Simulation summary

Q: What does HSE06 give for Pb substituting for Cr in C15 NbCr2 (Fd-3m) (1 in 16)?
A: The mean density of states in a window of roughly ±0.4 eV centred on EF is 0.582 states/eV per atom.

In the lab, BiPu (Fm-3m) shows an ordered moment of 0.5 μB (for Pu).
Task: estimate the BEEF-vdW result for NaCl-type BiPu (remark: not the ground state).
Answer: mean density of states in a window of roughly ±0.4 eV centred on EF 3.381 states/eV per atom, near-EF spin polarization 87.45 % and highest spin moment of any atom 5.224 Bohr magnetons

Q: What does HSE06 give for Cu substituting for Co in Ir7Co (Fm-3m) (1 in 4)?
A: The mean density of states in a window of roughly ±0.4 eV centred on EF is 0.578 states/eV per atom, the near-EF spin polarization is -8.60 % and the highest spin moment of any atom is 2.465 Bohr magnetons.

Q: What does HSE06 give for Mo2GaC MAX phase (P63/mmc)?
A: The mean density of states in a window of roughly ±0.4 eV centred on EF is 0.436 states/eV per atom.

Q: What does r2SCAN give for a phosphorus-on-carbon substitution (site 4 of 4) in NbTaTi₂C₄ (Pmm2) (sublattice concentration 1/16)?
A: The mean density of states in a window of roughly ±0.4 eV centred on EF is 0.302 states/eV per atom.

Q: What does PBEsol give for Pb substituting for Al (8-fold site) in TiCo2Al3 (P4/mmm) (1 in 12)?
A: The mean density of states in a window of roughly ±0.4 eV centred on EF is 0.687 states/eV per atom.

Q: What does r2SCAN+D3(BJ) give for Zr3Se (I-4)?
A: The mean density of states in a window of roughly ±0.4 eV centred on EF is 0.730 states/eV per atom.

Task: estimate the HISS result for a scandium-on-calcium substitution in SnIn₈Ca₂ (Cmmm) (sublattice concentration 1/6).
Answer: mean density of states in a window of roughly ±0.4 eV centred on EF 0.414 states/eV per atom

Q: What does PBEsol give for a silver-on-silicon substitution in orthorhombic PtSi (sublattice concentration 1/16)?
A: The mean density of states in a window of roughly ±0.4 eV centred on EF is 0.218 states/eV per atom.

Q: What does r2SCAN give for a vanadium-on-niobium substitution in MoNbTa₂Se₈ (P6̄m2) (sublattice concentration 1/4)?
A: The mean density of states in a window of roughly ±0.4 eV centred on EF is 0.287 states/eV per atom, the near-EF spin polarization is -22.09 %, the total spin magnetic moment of the cell is 9.717 Bohr magnetons and the highest spin moment of any atom is 1.540 Bohr magnetons.

Task: estimate the r2SCAN+rVV10 result for a neutral vacancy on the molybdenum sublattice in PtFe₄Mo (F4̄3m) (24-site supercell) (remark: doubtful).
Answer: mean density of states in a window of roughly ±0.4 eV centred on EF 0.659 states/eV per atom, near-EF spin polarization -24.96 %, total spin magnetic moment of the cell 37.36 Bohr magnetons and highest spin moment of any atom 2.686 Bohr magnetons

Q: What does HSE06 give for neutral antisite silicon on the tin sublattice (site 4 of 4) in Si₃GeSn₂ (P3m1) (36-site supercell)?
A: The mean density of states in a window of roughly ±0.4 eV centred on EF is 0.137 states/eV per atom.

Q: What does HSE06 give for a molybdenum-on-niobium substitution (site 3 of 5) in SnVNb₁₄ (P4/mmm) (sublattice concentration 1/28)?
A: The mean density of states in a window of roughly ±0.4 eV centred on EF is 0.891 states/eV per atom.

Task: estimate the r2SCAN result for a neutral C interstitial in CaAuAl4Ge2 (R-3m) (32-atom cell).
Answer: mean density of states in a window of roughly ±0.4 eV centred on EF 0.224 states/eV per atom

Task: estimate the BEEF-vdW result for a neutral W vacancy (site 3 of 8) in W11Mo5 (Pm) (32-atom cell).
Answer: mean density of states in a window of roughly ±0.4 eV centred on EF 0.522 states/eV per atom

Q: What does PBEsol give for AlCo₄Nb (F4̄3m)?
A: The mean density of states in a window of roughly ±0.4 eV centred on EF is 1.248 states/eV per atom and the highest spin moment of any atom is 0.000 Bohr magnetons.

Q: What does r2SCAN+D3(BJ) give for a bismuth-on-hafnium substitution (site 1 of 2) in TaZrHf₂S₈ (P2/m) (sublattice concentration 1/4)?
A: The mean density of states in a window of roughly ±0.4 eV centred on EF is 0.320 states/eV per atom.

Q: What does LDA give for GaNiMnNb (F4̄3m)?
A: The mean density of states in a window of roughly ±0.4 eV centred on EF is 0.859 states/eV per atom.

Task: estimate the r2SCAN result for the neutral oxygen self-interstitial in Ti₅O (C2/c) (36-site supercell).
Answer: mean density of states in a window of roughly ±0.4 eV centred on EF 0.725 states/eV per atom

Q: What does r2SCAN+SOC give for GaTa₄Se₄S₄ (F4̄3m)?
A: The mean density of states in a window of roughly ±0.4 eV centred on EF is 0.450 states/eV per atom.

Task: estimate the LDA result for 2H-NbS2 (P63/mmc).
Answer: mean density of states in a window of roughly ±0.4 eV centred on EF 0.721 states/eV per atom

Q: What does r2SCAN-L give for PbTa₂K₃O₉ (P3̄m1)?
A: The mean density of states in a window of roughly ±0.4 eV centred on EF is 0.469 states/eV per atom.

Task: estimate the r2SCAN+rVV10 result for Y substituting for La in La2Rh4AgSb3 (P-4m2) (1 in 8).
Answer: mean density of states in a window of roughly ±0.4 eV centred on EF 0.557 states/eV per atom

Task: estimate the PBEsol result for NbSr₆O₈ (Fm3̄m).
Answer: mean density of states in a window of roughly ±0.4 eV centred on EF 0.388 states/eV per atom

Task: estimate the PBEsol result for neutral antisite titanium on the vanadium sublattice (next to 4 Ir and 4 V) in IrV₂Ti (F4̄3m) (32-site supercell).
Answer: mean density of states in a window of roughly ±0.4 eV centred on EF 0.865 states/eV per atom

Task: estimate the r2SCAN result for an oxygen-on-nitrogen substitution in Zr₂Hf₂CN (Cmmm) (sublattice concentration 1/4).
Answer: mean density of states in a window of roughly ±0.4 eV centred on EF 0.467 states/eV per atom

Task: estimate the r2SCAN result for Al₈C₃N₄ (R3̄m).
Answer: mean density of states in a window of roughly ±0.4 eV centred on EF 0.085 states/eV per atom

Q: What does LDA give for a neutral Zr-on-Ti antisite in ZrTiAs2Te2 (Imm2) (30-atom cell)?
A: The mean density of states in a window of roughly ±0.4 eV centred on EF is 0.221 states/eV per atom.

Task: estimate the r2SCAN result for Sr₃Si₅ (P31m).
Answer: mean density of states in a window of roughly ±0.4 eV centred on EF 0.273 states/eV per atom

Q: What does PBEsol give for a silicon-on-carbon substitution (next to 6 Nb) in Al₂WNb₃C₂ (P3m1) (sublattice concentration 1/8)?
A: The mean density of states in a window of roughly ±0.4 eV centred on EF is 0.398 states/eV per atom.

Task: estimate the mBEEF result for a neutral In vacancy in AuInSb (P3m1) (27-atom cell).
Answer: mean density of states in a window of roughly ±0.4 eV centred on EF 0.490 states/eV per atom

Task: estimate the r2SCAN result for Mg2RhNiSb2 (Ibam).
Answer: mean density of states in a window of roughly ±0.4 eV centred on EF 0.548 states/eV per atom